{"formula": "orthorhombic B₂KO₆Ta", "sg": "#36", "xc": "DFT-r2SCAN", "density ρ [g/cm³]": 3.83, "energy relative to competing phases [meV/atom]": 97, "energy of cohesion [eV atom⁻¹]": 6.51}
{"formula": "Ru3Ge4As3", "sg": "Im-3m", "case": "(110) surface", "xc": "DFT-r2SCAN", "remark": "on (110), next to Ru", "H₂ dissociated-state energy with the fragments next to each other (r2SCAN meta-GGA) [eV]": -0.25}
{"formula": "CaYMg17", "sg": "R3m", "xc": "DFT-r2SCAN", "volume [Å3/atom]": 24.4}
{"formula": "trigonal Cu₃HILa₄Si₃", "sg": "#156", "xc": "DFT-r2SCAN", "remark": "the magnetic order is undecided", "largest local moment [μ_B]": 0.07, "magnetization [T]": 0.03, "magnitude of the spin polarisation P at the Fermi energy [%]": 35}
{"formula": "triclinic magnesium palladium oxide (Mg₂PdO₄)", "sg": "#1", "xc": "DFT-r2SCAN", "E_form [eV atom⁻¹]": -1.94}
{"formula": "MgHg4S5", "sg": "I-4m2", "xc": "the study of doping limits (r²SCAN+rVV10, against HSE06's band edges)", "n-type Fermi-level pinning position below the conduction band edge [eV]": -0.61, "p-type dopability limit above the valence band edge [eV]": 0.14, "larger of the n-type and p-type doping limits [eV]": 0.14}
{"formula": "monoclinic Br₅CPr₃", "sg": "#12", "xc": "DFT-HSE06", "remark": "4f levels left out", "theoretical energy band gap [eV]": 2.74}
{"formula": "TaW17MoS35", "sg": "Cm", "xc": "optB86b-vdW", "volume [Å3/atom]": 17.9}
{"formula": "hexagonal magnesium molybdenum nitride (Mg₃Mo₄N₈)", "sg": "#194", "case": "(11-24) face", "xc": "DFT-r2SCAN", "surface energy γ [J/m²]": 1.97}
{"formula": "tetragonal Al₂BBe₃Cu₃Hg₃Te₁₂", "sg": "#82", "case": "H at an interstitial site (Hᵢ)", "xc": "r²SCAN, against HSE06's band edges", "formation energy of H_i⁺ at the VBM [eV]": 1.44}
{"formula": "monoclinic intermetallic CoPt", "sg": "#12", "xc": "DFT-r2SCAN", "volume [Å3/atom]": 13.4, "expt.": "CoPt (P4/mmm): volume = 13.34 Å³/atom (diffraction)"}
{"formula": "rhombohedral calcium scandium oxide (Ca₃Sc₄O₉)", "sg": "#146", "xc": "DFT-HSE06", "theoretical minimum direct band gap [eV]": 5.99}
{"formula": "rhombohedral yttrium zirconium oxide (Y₂Zr₅O₁₃)", "sg": "#146", "xc": "DFT-r2SCAN", "bulk modulus B0 [GPa]": 207}
{"formula": "Y2ZnSe4", "sg": "Fd-3m", "case": "(100) surface", "xc": "r²SCAN+rVV10", "surface energy γ [J/m²]": 0.61}
{"formula": "monoclinic GaHf₅La₂S₁₀Se₃Sr", "sg": "#12", "xc": "DFT-r2SCAN", "E_form [eV atom⁻¹]": -1.88}
{"formula": "hexagonal intermetallic BaPtZn", "sg": "#194", "xc": "DFT-r2SCAN", "average formation energy E_f for a vacancy set [eV]": 1.14}